Crystal  Symmetry  Case  Functional  Remark  Result  expt.
orthorhombic AlMgAsO  #29  -  optPBE-vdW  -  V/N 17.1 Å³/atom  -
Ag2HfI6  R-3  -  r2SCAN+D3(BJ)  doubtful  unit cell dimension c 20.37 Å  -
monoclinic GaCdCuS₃  #8  -  HISS  -  V/N 20.7 Å³/atom  -
CdZn3O4  P-4m2  -  r2SCAN  -  electron band mass 0.13 m_0  -
tetragonal Ag₂SrS₂  #141  -  HSE06  without LO-TO splitting  maximum zone-center phonon frequency (no LO-TO splitting) 339 cm^-1  -
chalcopyrite ZnSiP₂  #122  under uniaxial strain of -3% in the [110] direction, other dimensions fixed  HSE12s  -  calculated direct band gap 1.897 eV; E_strained − E_unstrained 10.02 meV/atom; uniaxial tensile stress (negative in compression) -5.742 GPa  unstrained ZnSiP2 (I-42d): smallest direct gap = 2.96 eV (300 K, electroreflectance)
tetragonal CuPdAsS  #129  -  MACE-MPA-0 (machine-learned potential)  without LO-TO splitting  maximum zone-center phonon frequency (no LO-TO splitting) 307 cm^-1  -
monoclinic Pb₂Sb₂O₇  #12  -  SOGGA  -  V/N 18.3 Å³/atom  Pb2Sb2O7 (Fd-3m): volume = 12.78 Å³/atom (diffraction)
tetragonal K₄TeSe  #123  -  HSE06  -  calculated electronic band gap 2.82 eV  -
orthorhombic NiPtMn₄  #65  -  PBEsol  doubtful  DOS within ~0.2 eV of E_F 1.155 states/eV per atom; spin polarisation near the Fermi level -2.07 %; G_H 119.1 GPa; polycrystalline Young's modulus (Hill) 287.9 GPa; highest spin magnetic moment among all atomic sites 2.175 Bohr magnetons; ν (Hill average) 0.209  -
tetragonal RuLaCa₂Sr  #123  -  PET-OMat-S (machine-learned potential)  -  frequency of the lowest Γ-point optical mode (negative values denote imaginary frequencies) -76.83 cm^-1  -
tetragonal Ni₂SrAs₂  #139  -  optB86b-vdW  -  DOS within ~0.2 eV of E_F 0.564 states/eV per atom  -
tetragonal Lu₂SbTe  #123  -  PET-OMAD-S (machine-learned potential)  without LO-TO splitting  maximum zone-center phonon frequency (no LO-TO splitting) 137 cm^-1  -
Li2GeSe2Te  Imm2  -  PBEsol  -  electron band mass 0.30 m_0  -
cubic NiZnScY  #216  -  LDA  -  DOS within ~0.2 eV of E_F 0.618 states/eV per atom; mean carrier speed at the Fermi energy 4.003 10⁵ m/s  -
Pt2Mo-type Ni₂V  -  uniaxially strained by +3% along [001]  LDA  -  V/N 10.8 Å³/atom  unstrained Ni2V (Immm): volume = 11.57 Å³/atom (diffraction)
tetragonal MoCu₃As₂  #115  -  PET-OMat-S (machine-learned potential)  without LO-TO splitting  maximum zone-center phonon frequency (no LO-TO splitting) 243 cm^-1  -
rhombohedral Sb₂ScAlO₆  #160  [1-100], [0001] shear strain component = +1.5%  PBEsol  without LO-TO splitting  maximum zone-center phonon frequency (no LO-TO splitting) 745 cm^-1  -
monoclinic K₂S₂O₅  #11  -2.25% equibiaxial strain in (001)  r2SCAN  -  E_strained − E_unstrained 3.410 meV/atom; average of the two in-plane principal stresses (tension taken as positive) -1.363 GPa  -
tetragonal InKF₂Cl₂  #123  -  HSE06+BSE  -  exciton binding energy (lowest direct state) 0.974 eV; spectral reflectance at 589 nm 7.347 %; optical constant n at 589 nm 1.744  -
orthorhombic PtHfSi  #62  -  PET-OMAD-S (machine-learned potential)  -  incompressibility 187 GPa  -
trigonal SnHf₂S₂Se₄  #156  +3% equibiaxial strain in (0001)  r2SCAN+D3(BJ)  -  frequency of the lowest Γ-point optical mode (negative values denote imaginary frequencies) 17.08 cm^-1  -
rhombohedral ZnCd₆S₇  #160  -  AM05  doubtful: it includes the strain energy of another functional's geometry  ΔE_f -0.59 eV/atom  -
cubic YNaCs₂Cl₆  #225  -  HSE06@PBE  -  calculated direct band gap 6.696 eV  -